CrAuO2 (space group #166) was studied in DFT (PBE), where its density equals 9.479 g/cm³, its ⟨dNN⟩ equals 2.032 Å, its a-axis length equals 3.033 Å, its c lattice constant equals 18.53 Å and its average distance from the Au site to its 2 nearest neighbors equals 2.110 Å.

Within r2SCAN meta-GGA, Li2PtSb (space group F-43m) is found to have an average volume per atom of 15.8 Å3/atom.

Within DFT-LDA, ordered SnS1.5Se0.5 (space group #46) is found to have a computed energy gap of 0.58 eV.

A 2D slab of BAs was studied in PBEsol0, where its CBM depth below vacuum equals 3.84 eV.

Within PET-OMAD-S (machine-learned potential), Sn2In3Ag3 (space group #25) (at a pressure of 1 GPa) is found to have an average volume per atom of 21.9 Å3/atom.

FeMn2Te3 (space group #167) (at a pressure of 2 GPa) was studied in DFT (PBE), where its magnetization M equals 1.22 μB per atom.

A 2D slab of ScSbSeTe2 (under an in-plane biaxial strain of +1.2%) was studied in HSE06 hybrid DFT, where its computed energy gap equals 1.25 eV.

Within PBE+D3(BJ), TiZr2SSe5 (space group #8) (at a pressure of 1 GPa) is found to have a density of electronic states g(E) within roughly 0.2 eV on either side of the Fermi level of 0.161 states/eV per atom.

Within PET-OMat-S (machine-learned potential), Nb2Ta2C3 (space group #139) is found to have a lowest q = 0 optical phonon frequency ν_opt (minus sign if imaginary) of 139.7 cm⁻¹.

NbWSi2 (space group #26) was studied in DFT-LDA (remark: doubtful: it includes the strain energy of another functional's geometry), where its enthalpy of formation equals -0.32 eV/atom.

Nb2TaN3 (space group #71) was studied in WC, where its density of electronic states g(E) within roughly 0.2 eV on either side of the Fermi level equals 0.447 states/eV per atom.

Al6FeMo (space group #12) (biaxially strained by -2.4% in the (100) plane) was studied in EAM (force field) (remark: doubtful: it relaxed to a cell whose proportions differ from the given one's by over 8%), where its strain energy Es equals 6.566 meV/atom and its average of the two in-plane principal stresses (tension taken as positive) equals -2.724 GPa.

Within HSE06 hybrid DFT, ordered Si0.5Sn0.5 (space group #186) is found to have a computed energy gap of 0.97 eV.

Within DFT-LDA, ordered In0.25Ga0.25Al0.5P (space group #8) (remark: doubtful) is found to have a conduction-band effective mass of 0.34 m_0.

Within MACE-MPA-0+D3(BJ) (machine-learned potential), CdZn3O4 (space group Cm) (P1 order with 46% unlike pairs) is found to have an enthalpy of formation of -1.45 eV/atom.

ordered Cd0.5Mg0.5S (space group #160) (biaxially strained by +1% in the (0001) plane) was studied in HSE06@PBE, where its computed energy gap equals 2.74 eV.

Within DFT (PBE), Mn2SeSO8 (space group #38) (biaxially strained by -1% in the (001) plane) is found to have a directionally averaged hole effective mass (harmonic mean) of 1.201 m_0, a largest single-site spin moment (m_max) of 4.508 Bohr magnetons, a strain energy Es of 1.217 meV/atom and an average of the two in-plane principal stresses (tension taken as positive) of -1.225 GPa.

Within DFT (PBEsol), a 2D slab of MoSSe (under an in-plane biaxial strain of +4.8%) is found to have a computed Eg^dir of 1.226 eV.

rhombohedral NbKO3 (space group #160) was studied in PW91, where its average volume per atom equals 13.3 Å3/atom. Experimentally, NbKO3 (P4mm) has a volume of 12.98 Å³/atom (diffraction).

Within HSE06@PBE, tetragonal BaO2 (space group I4/mmm) (-1.5% uniaxial strain along [110]) is found to have a computed energy gap of 3.91 eV.

FeMnBi2O6 (space group #146) (biaxially strained by +3% in the (0001) plane, cell otherwise fixed) was studied in DFT (PBEsol), where its magnetization M equals 0.71 μB per atom.

Hg2Cd5SeTe6 (space group #44) was studied in DFT (PBE), where its enthalpy of formation equals -0.39 eV/atom.

Within MACE-MPA-0 (machine-learned potential), ordered Ga0.75In0.25Bi (space group #8) is found to have an average volume per atom of 34.1 Å3/atom.

Within PET-OMAD-S (machine-learned potential), ZrN (space group #194) (biaxially strained by +3% in the (0001) plane) is found to have an average volume per atom of 12.3 Å3/atom. In experiments on unstrained ZrN (Fm-3m), the volume is 11.99 Å³/atom (diffraction).